Computed values

According to HSE, KBaBi (P-62m) has an average electron effective mass of 0.11 m_0.
At the WC level, bismuth nickelate (Pm-3m) shows an E$_{form}$ of -0.93 eV atom⁻¹.
According to r2SCAN+D3(BJ), C$_{4}$H$_{5}$BrN$_{2}$O (P-1) (at 2 GPa) has a largest H–ligand distance in the first coordination shell of 1.091 Å and a volume change of -11.38 %.
According to SevenNet-l3i5 (machine-learned potential), Sc$_{2}$Sn$_{2}$O$_{7}$ (Fd-3m) has a volume of 12.1 Å^3/atom.
According to r²SCAN, La$_{2}$Pd$_{4}$Al$_{3}$Si (P-4m2) (on the lattice of La2Pd4Ga3Si) (remark: doubtful) has a DOS within ~0.2 eV of E$_{F}$ of 0.563 states/eV per atom.
According to v2-sregTM, Ba$_{2}$Pt$_{4}$CuGe$_{3}$ (P-4m2) has a DOS within ~0.2 eV of E$_{F}$ of 0.571 states/eV per atom.
According to GGA-PBEsol, Fe$_{2}$NiAl$_{2}$B$_{2}$ (Cmmm) has a magnetic moment per atom of 0.27 μB/atom.
At the r²SCAN level, In$_{3}$RbNa$_{2}$BiAs (P3m1) shows an E$_{form}$ of -0.22 eV atom⁻¹.
At the r²SCAN level, Pb$_{2}$Hg$_{2}$ZnSe$_{5}$ (I-4m2) shows a volume of 31.8 Å^3/atom.
At the mBEEF level, Ge3Sn6C (R3m) (remark: doubtful: it includes the strain energy of another functional's geometry) shows an E$_{form}$ of 0.37 eV atom⁻¹.
According to r2SCAN+D4, C4N5S3 (P-1) (+1% uniaxial strain along [010]) has a DOS within ~0.4 eV of E$_{F}$ of 0.182 states/eV per atom, a strain energy of 0.092 meV per atom and a uniaxial stress (tension positive) of 0.228 GPa.
At the evGW0@r2SCAN level, NiTa2Cl12 (P-1) (-3.6% uniaxial strain along [100]) shows a theoretical VBM–CBM gap of 4.57 eV.
At the r2SCAN+D3(BJ) level, antimony oxybromide (P4/nmm) (+3% biaxial strain in the (001) plane) shows a hole effective mass (harmonic mean over directions) of 0.782 m_0, a strain energy of 17.61 meV per atom and a mean biaxial stress (tension positive) of 4.652 GPa.
At the HSE level, MoFeIr$_{2}$ (P4/mmm) (-2.4% uniaxial strain along [001]) shows a volume of 13.2 Å^3/atom.
At the HLE16 level, Cu$_{2}$ZnSnS$_{2}$Se$_{2}$ (P1) shows a hole effective mass (harmonic mean over directions) of 0.485 m_0.
At the r²SCAN level, NiAgAl$_{3}$ (Cm) shows a volume of 15.1 Å^3/atom.
According to HSE, Pd$_{3}$AuZn (C2/c) has an E$_{form}$ of -0.39 eV atom⁻¹.
According to HSE, W$_{2}$Pt$_{2}$S$_{6}$TeSe (Cm) (remark: doubtful: it includes the strain energy of another functional's geometry) has an E$_{form}$ of -0.36 eV atom⁻¹.
At the PET-OMat-S (machine-learned potential) level, Mn3Co4Ga (P4/mmm) shows a volume of 11.6 Å^3/atom.
At the rev-vdW-DF2 level, VSnTiS$_{6}$ (Cm) shows a volume of 19.7 Å^3/atom.
According to MACE-MPA-0 (machine-learned potential), strontium zinc oxide (R-3m) has a VRH shear modulus G of 14.22 GPa, a Hill-averaged Young's modulus of 39.59 GPa, an elastic stiffness c11 of 83.39 GPa, an elastic stiffness c12 of 35.88 GPa, an elastic stiffness c13 of 42.74 GPa and an elastic stiffness c33 of 168.8 GPa.
At the PET-MAD-S 1.6 (machine-learned potential) level, hafnium silicon telluride (P4/nmm) shows a VRH shear modulus G of 35.89 GPa, a Hill-averaged Young's modulus of 82.97 GPa, an elastic stiffness c11 of 165.2 GPa, an elastic stiffness c12 of 36.25 GPa, an elastic stiffness c13 of 14.84 GPa and an elastic stiffness c33 of 27.59 GPa.
According to r²SCAN, TlKIn$_{2}$O$_{2}$ (Cm) has an E$_{form}$ of -1.05 eV atom⁻¹.
According to r2SCAN+rVV10, C$_{14}$H$_{16}$Cu$_{2}$N$_{8}$S$_{4}$ (P-1) (at 1 GPa) has a volume of 10.1 Å^3/atom. Measurements on C14H16Cu2N8S4 (P-1) at ambient pressure find a volume of 11.05 Å³/atom (100 K, diffraction).